DFT results

| Formula | Space group | Case | Method | Remark | Result | experiment |
|---|---|---|---|---|---|---|
| TiTaNbAl5 | No. 123 | - | DFT-PBEsol | without LO-TO splitting | ω_max(Γ) 333 cm^-1 | - |
| PdMgF6 | No. 148 | - | PET-OMAD-S (machine-learned potential) | - | V/N 12.3 A^3/atom | volume = 12.06 Å³/atom (diffraction) |
| barium copper sulfide fluoride | No. 129 | - | PET-OMAD-S (machine-learned potential) | - | Hill-averaged shear modulus GH 30.93 GPa; polycrystalline Young's modulus (Hill) 79.91 GPa; c11 112.3 GPa; c12 31.36 GPa; c13 47.52 GPa; c33 98.19 GPa | - |
| zircon (ZrSiO4) | - | under 20 GPa | WC | - | calculated bandgap energy 4.97 eV | ZrSiO4 (body-centred tetragonal, I41/amd) at ambient pressure: band gap = 6.5 eV (approximate) |